Simulation summary

Formula & Symmetry & System & Theory & Remark & Result & lab value \\
\hline
Li$_2$InAlSe$_3$S & P1 & - & hybrid DFT (HSE06) & doubtful: it includes the strain energy of another functional's geometry & enthalpy of mixing ΔH$_{mix}$ from the I-4 end members Li$_2$InAlSe$_4$ and Li$_2$InAlS$_4$ 2.791 meV atom⁻¹ & - \\
2H delafossite CuAlO$_2$ & - & at 4 GPa & PBEsol+DMFT & - & largest lasting magnetic moment of any d shell in the paramagnetic regime 0.000 μ_B; largest equal-time local magnetic moment of any d shell 0.368 μ_B & - \\
delta-GaSe & - & under uniaxial strain of +2% in the [11-20] direction, other dimensions fixed & HSE06+D3(BJ) & - & computed band gap 1.64 eV & GaSe (P63mc): band gap = 2.3 eV (film, 3 layers, 77 K, scanning tunnelling spectroscopy) \\
ScY$_2$P & R-3m & - & N12 & - & atomic volume 26.2 Å3/atom & - \\
FrLiHgS2 & I-4m2 & +1.5% shear strain between [110] and [001] & DFT (r2SCAN) & without LO-TO splitting & highest phonon wavenumber at q = 0 (without LO–TO splitting) 296 cm-1 & - \\
CsGaS$_2$ & R-3m & constrained to the CsScS$_2$ lattice & hybrid DFT (HSE06) & - & computed band gap 2.31 eV & - \\
Ta$_3$V$_3$Se$_4$ & Amm2 & - & rVV10 & - & E$_f$ -0.42 eV per atom & - \\
K2ScInI4Br2 & P-1 & on the lattice of Rb2ScInI4Br2 & DFT-PBEsol & - & computed lowest direct bandgap 1.899 eV & - \\
Li4CuNCl2 & Immm & - & BEEF-vdW & - & computed band gap 1.23 eV & - \\
Ti$_3$WPd$_2$ & Cmmm & at 3 GPa & DFT (LDA) & - & atomic volume 14.7 Å3/atom & - \\
CdZn$_3$Se$_3$Te & Cm & - & Stillinger-Weber (force field) & - & Hill-averaged shear modulus G$_H$ 30.31 GPa; Hill-averaged Young's modulus 79.03 GPa; Poisson's ratio from the Hill-averaged bulk and shear moduli 0.303; v$_L$ (polycrystal) 4.415 km/s; transverse sound velocity v$_t$ of the polycrystalline aggregate 2.345 km/s; θ$_D$^el 265.6 K & - \\
YAlPAs & Cc & - & DFT-PBEsol & - & E$_f$ -0.87 eV per atom & - \\
Ru2Ge3 & P-4c2 & - & N12-SX & - & computed band gap 1.02 eV & band gap = 0.34 eV (high-temperature, thermal gap) \\
LaCuO$_2$ & C2/m & - & DFT (r2SCAN) & - & Hill-averaged shear modulus G$_H$ 26.44 GPa; Hill-averaged Young's modulus 73.37 GPa; Poisson's ratio from the Hill-averaged bulk and shear moduli 0.388; v$_L$ (polycrystal) 5.174 km/s; transverse sound velocity v$_t$ of the polycrystalline aggregate 2.216 km/s; θ$_D$^el 284.1 K & - \\
Pb$_4$SSe$_2$Te & P2/m & - & DFT (r2SCAN) & - & shortest center-to-vertex distance in the S coordination polyhedron 3.065 angstrom; maximum distance from S to its first-shell neighbors 3.076 angstrom & - \\
L12 NbRu$_3$ & - & (111) plane strained biaxially by -1.6% & DFT-PBEsol & - & atomic volume 14.0 Å3/atom & - \\
SrFeOsO$_6$ & P312 & - & DFT (r2SCAN) & - & atomic volume 13.1 Å3/atom & - \\
Rb$_2$In$_2$PbSn & P4mm & shear strain of +5.4% between the [001] and [110] directions & DFT-PBEsol & without LO-TO splitting & highest phonon wavenumber at q = 0 (without LO–TO splitting) 135 cm-1 & - \\
BaAgGa$_3$ & I4mm & (001) plane strained biaxially by +2.4% & WC & doubtful & DOS near E$_F$ (about ±0.2 eV) 0.462 states/eV per atom & - \\
InGa2N3 & I-4m2 & -1.5% uniaxial strain along [001] & SCAN+rVV10 & - & atomic volume 12.6 Å3/atom & - \\
CdLa2SiO6 & R-3 & - & DFT (r2SCAN) & - & volumetric mass density 6.928 g/cm³; mean nearest-neighbor separation 1.967 angstrom; lattice parameter a 5.668 angstrom; c 13.29 angstrom; average Cd-site bond length (6 nearest neighbors) 2.253 angstrom & - \\
GeSi$_4$C$_4$Sn & P3m1 & - & DFT (LDA) & - & DOS near E$_F$ (about ±0.2 eV) 0.135 states/eV per atom & - \\
HfV$_2$C$_2$ & R-3m & - & PET-MAD-S 1.6 (machine-learned potential) & - & minimum optical phonon frequency ω$_{min}$ at the Γ point (imaginary modes negative) 137.5 cm-1 & - \\
Mo$_4$Ir$_3$Pt & Fmm2 & - & DFT (LDA) & - & DOS near E$_F$ (about ±0.2 eV) 0.593 states/eV per atom & - \\
PCl$_3$ & P-1 & - & DFT (LDA) & doubtful: it includes the strain energy of another functional's geometry & E$_f$ -0.84 eV per atom & - \\
Zn$_2$Ga$_2$O$_5$ & R3m & - & r2SCAN+D4 & without LO-TO splitting & highest phonon wavenumber at q = 0 (without LO–TO splitting) 694 cm-1 & - \\
Ti3Ir2Pt & P4/mmm & -1.2% biaxial strain in the (001) plane & DFT (r2SCAN) & - & atomic volume 14.8 Å3/atom & - \\
La$_2$NiInC & P4/mmm & - & HISS & without LO-TO splitting & highest phonon wavenumber at q = 0 (without LO–TO splitting) 759 cm-1 & - \\
BaSnF4 & Amm2 & on the lattice of BaGeF4 & SG4 & without LO-TO splitting & highest phonon wavenumber at q = 0 (without LO–TO splitting) 357 cm-1 & BaSnF4 (P4/nmm): highest zone-centre phonon = 467 cm⁻¹ (powder, Raman at ambient pressure) \\
AuNiO$_2$ & P6$_3$/mmc & - & PBEsol+DMFT & - & largest lasting magnetic moment of any d shell in the paramagnetic regime 1.617 μ_B; largest equal-time local magnetic moment of any d shell 1.759 μ_B; quasiparticle mass enhancement 3.723 & - \\
Lu$_2$Ir$_3$Ga & R-3m & - & hybrid DFT (HSE06) & doubtful: it includes the strain energy of another functional's geometry & E$_f$ -0.96 eV per atom & - \\
Mg$_2$SnSiAs$_4$ & I-4 & - & DFT (r2SCAN) & - & computed lowest direct bandgap 1.560 eV & - \\